r²SCAN+D3(BJ) gives 1T-VS2 in P-3m1 (+2.4% uniaxial strain along [11-20]) (remark: without LO-TO splitting) a highest Γ-point phonon frequency of 387 cm⁻¹. Measurements on unstrained VS2 (P-3m1) find a highest zone-centre phonon of 390 cm⁻¹ (powder, 5 K, far-infrared absorption in a CsI pellet).

r²SCANh predicts that orthorhombic Ga$_{2}$Al$_{2}$As$_{3}$Bi in Cmm2 has a theoretical smallest valence-to-conduction band gap at the same k-point of 0.858 eV.

HISS gives the cesium zinc silicide Cs2ZnSi in Cmcm a theoretical band gap E$_{g}$ of 1.01 eV.

DFT-PBEsol gives tetragonal CrRb$_{2}$Br$_{4}$ in I4/mmm (on the lattice of Rb2CrCl4) a total magnetic moment per atom of 0.57 Bohr magnetons per atom.

SOGGA predicts that orthorhombic RuB (ruthenium monoboride) in Immm has a formation energy from the elements of -0.36 eV atom⁻¹.

DFT-HSE06 gives cubic LaC in I-43m a theoretical band gap E$_{g}$ of 0.00 eV.

DD-r²SCANH+SOC predicts that trigonal Zr$_{2}$HfS$_{6}$ in P-31m has a theoretical band gap E$_{g}$ of 1.89 eV.

PET-MAD-S 1.6 (machine-learned potential) gives spinel zinc gallate in Fd-3m a volume of 10.3 A^3/atom.

MACE-MPA-0+D3(BJ) (machine-learned potential) gives monoclinic ordered YOI$_{0.75}$Br$_{0.25}$ in Cm a volume of 23.0 A^3/atom.

LAK predicts that WNbMo3 in R3m has a volume of 16.8 A^3/atom.

MACE-MPA-0 (machine-learned potential) predicts that monoclinic La$_{2}$Ca$_{2}$O$_{2}$S$_{3}$ in C2/m has a lowest zone-centre optic mode frequency (negative when imaginary) of 75.38 cm⁻¹.

PET-OMat-S (machine-learned potential) predicts that rhombohedral ReCsCl$_{6}$ in R-3 (remark: without LO-TO splitting) has a highest Γ-point phonon frequency of 360 cm⁻¹.

HISS gives rhombohedral ordered Mg$_{0.8}$Zn$_{0.2}$Se in R3m (at 1.5 GPa) a volume of 24.8 A^3/atom.

DFT-PBEsol predicts that tetragonal HfZr$_{3}$CN$_{3}$ in P4mm has a volume of 11.9 A^3/atom.

DFT-r2SCAN gives tetragonal LiCsS in P4/nmm (remark: doubtful) a m$_{e}$* of 0.66 mₑ.

DFT-r2SCAN predicts that tetragonal AlLi$_{8}$ in I4/mmm has a theoretical density of 0.801 g cm⁻³, an average nearest-neighbour interatomic distance of 2.913 Å, a lattice constant a of 9.055 Å, a c of 4.170 Å and an average distance from the Li site to its 12 nearest neighbors of 3.005 Å.

DFT-r2SCAN gives Nb2Mn3Si in R-3m a volume of 13.6 A^3/atom.

r²SCAN+SOC gives monoclinic Ni$_{2}$CuPt$_{3}$Nb$_{6}$ in C2/m (at 20 GPa) a theoretical band gap E$_{g}$ of 0.00 eV.

PBE0 predicts that monoclinic GaCdCuS$_{3}$ in Cm (+3% biaxial strain in the (001) plane) has a theoretical band gap E$_{g}$ of 2.02 eV.

DD-PBE0 gives orthorhombic ordered Ga$_{0.75}$Al$_{0.25}$P$_{0.25}$As$_{0.75}$ in Amm2 (+1.5% biaxial strain in the (001) plane, other dimensions held) a theoretical band gap E$_{g}$ of 1.22 eV.

DFT-PBEsol gives orthorhombic GaTiSi in Cmcm (+2.4% biaxial strain in the (001) plane) a volume of 15.1 A^3/atom.

DFT (LDA) gives hexagonal W$_{3}$V$_{2}$N$_{5}$ in P-6m2 (remark: doubtful: it includes the strain energy of another functional's geometry) a formation energy from the elements of -1.25 eV atom⁻¹.

BLYP gives rhombohedral BiTaLi$_{2}$O$_{6}$ in R3 a m$_{e}$* of 0.75 mₑ.

MACE-MPA-0 (machine-learned potential) gives monoclinic Al$_{5}$CuNi$_{2}$ in Pm an incompressibility of 123 GPa.

r²SCAN+SOC predicts that TaVCu6Zn4 in I4/mmm has a theoretical band gap E$_{g}$ of 0.00 eV.

DFT-HSE06 gives trigonal ordered AlP$_{0.5}$As$_{0.5}$ in P3m1 a theoretical smallest valence-to-conduction band gap at the same k-point of 2.739 eV.

GW (G0W0@r²SCAN) gives bixbyite indium oxide in Ia-3 a theoretical band gap E$_{g}$ of 1.99 eV. Experiment gives In2O3 (Ia-3) an optical gap of 3.7 eV (roughly, the onset of strong absorption, above a weak onset, at an unstated temperature).

DFT-PBEsol predicts that rhombohedral Pd$_{3}$Ca$_{2}$As in R-3m has a lowest zone-centre optic mode frequency (negative when imaginary) of 81.73 cm⁻¹.

DFT (LDA) predicts that cubic Hf$_{2}$C in Fd-3m (remark: doubtful: it includes the strain energy of another functional's geometry) has a formation energy from the elements of -0.75 eV atom⁻¹.

DFT-HSE06 predicts that tetragonal MnLiCsTe$_{2}$ in I-4m2 (+1.6% biaxial strain in the (001) plane) (remark: not the ground state) has a lattice constant a of 4.689 Å, a c of 15.53 Å, a theoretical density of 4.377 g cm⁻³, an average nearest-neighbour interatomic distance of 3.057 Å, a shortest bond length from Cs to its first coordination sphere of 4.058 Å and a maximum first-shell Cs–neighbour separation r$_{max}$ of 4.058 Å.

DFT-PBEsol gives Sn4SiGe3 in Cm (+0.5% uniaxial strain along [001]) a volume of 28.2 A^3/atom.

DFT-r2SCAN gives monoclinic CsC$_{2}$O$_{2}$ in C2/m (-2.4% uniaxial strain along [010]) a volume of 18.8 A^3/atom.